Computed values

vdW-DF-C09 gives the Pt-Al compound Pt<sub>8</sub>Al (space group I4/mmm, No. 139) (-1% axial strain in the [001] direction) a near-Fermi-level density of states (DOS, window half-width ≈ 0.2 eV) of 0.914 states/eV per atom, a strain energy E<sub>s</sub> of 0.667 meV per atom and a σ<sub>uniaxial</sub> (tensile > 0) of -1.470 GPa.
GGA-PBEsol predicts that WTiSn2S8 (space group C2/m) has a volume per atom of 21.6 Å^3/atom.
B1WC predicts that 18R-zinc sulfide (remark: doubtful) has a photon energy at which the absorption coefficient reaches 10 μm⁻¹ of 4.472 eV and an optical constant k at λ = 589 nm of 0.000.
GW (G0W0 from r2SCAN) gives zinc aluminate spinel (+3% [001]/[110] shear strain) a theoretical bandgap energy of 6.75 eV.
MVS predicts that Ti<sub>2</sub>FeCoNi<sub>2</sub>GaAl (space group Pmm2, No. 25) has a net spin moment of 0.38 Bohr magnetons per atom.
HSE predicts that the barium strontium yttrium oxide BaSrY<sub>2</sub>O<sub>5</sub> (space group P1, No. 1) has a volume per atom of 16.7 Å^3/atom.
GGA-PBEsol gives the Pu-Sn compound PuSn<sub>2</sub> (space group Cmmm, No. 65) a crystallographic density D<sub>x</sub> of 10.72 g cm⁻³, a nearest-neighbor distance averaged over all atoms of 3.017 Å, a lattice parameter a of 5.272 Å, a b lattice parameter of 8.622 Å, a cell length c of 3.281 Å and a mean Sn-site bond distance (CN = 11) of 3.249 Å.
GGA-PBEsol gives Cd<sub>3</sub>Hg<sub>2</sub>SSe<sub>4</sub> (space group R3m, No. 160) (-1% axial strain in the [0001] direction) a strain energy E<sub>s</sub> of 0.574 meV per atom and a σ<sub>uniaxial</sub> (tensile > 0) of -0.591 GPa.
HSE predicts that MnGe (manganese monogermanide) (space group Pm-3m, No. 221) has a net spin moment of 2.10 Bohr magnetons per atom. As measured, MnGe (cubic B20 (FeSi type), P213) has a saturation moment per atom of 1 μB (ceramic, high-field magnetisation).
SCAN+rVV10 gives DySH (space group P-6m2, No. 187) a formation enthalpy of -1.76 eV/atom.
DD-RSH-CAM predicts that C<sub>8</sub>H<sub>4</sub>N<sub>2</sub> (space group P2<sub>1</sub>/c, No. 14) (P = 1.5 GPa) has a theoretical bandgap energy of 5.47 eV.
SevenNet-l3i5 (machine-learned potential) predicts that the scandium nickel telluride Sc<sub>7</sub>Ni<sub>2</sub>Te<sub>2</sub> (space group Imm2, No. 44) has a G<sub>VRH</sub> of 16.97 GPa, a Young's modulus E in the Hill approximation of 47.07 GPa, a Hill-averaged Poisson ratio of 0.387, a polycrystalline P-wave velocity of 4.371 km/s, an aggregate shear-wave velocity V<sub>S</sub> of 1.876 km/s and a Debye temperature from elastic constants of 226.9 K.